DFT results

tetragonal LiAg2SbS4 [I-4, No. 82], +0.5% [110] uniaxial strain
functional: DFT-r2SCAN
calculated minimum direct band gap: 1.154 eV

tetragonal silver aluminum ditelluride [I-42d, No. 122], 4 GPa
functional: DFT-HSE06
calculated minimum direct band gap: 2.382 eV
experiment: AgAlTe2 (I-42d) at ambient pressure: band gap = 2.35 eV

rhombohedral gallium mononitride [R3m, No. 160], (0001) plane strained biaxially by +1.6%, remaining dimensions unchanged
functional: DD-PBE0
calculated minimum direct band gap: 2.894 eV
experiment: unstrained GaN (P63mc): band gap = 3.36 eV (bulk)

triclinic BaAl2SiSe6 [P1, No. 1], (010)-plane biaxial strain: +2.4%
functional: evGW0@PBEsol
calculated minimum direct band gap: 3.869 eV